Calculated properties

At the PBE level, ZrCd3 (Pm-3m, #221) shows a cell volume per atom of 21.6 A^3/atom. Experimentally, ZrCd3 (P4/mmm) has a volume of 20.99 Å³/atom (diffraction).

According to optB88-vdW, a sheet of ZrSSe has an E_vac − E_VBM of 6.08 eV.

At the SCAN level, AlCu (R-3m, #166) shows a density of states within about 0.2 eV of the Fermi energy of 0.316 states/eV per atom and a ⟨vF⟩ of 9.459 10⁵ m/s.

According to HSE06@PBE, 2H-molybdenum ditelluride (P6_3/mmc, #194) (biaxially strained by -1% in the (0001) plane) has a theoretical bandgap energy of 1.08 eV. Experiment gives unstrained MoTe2 (2H hexagonal, P63/mmc) a band gap of 0.83 eV.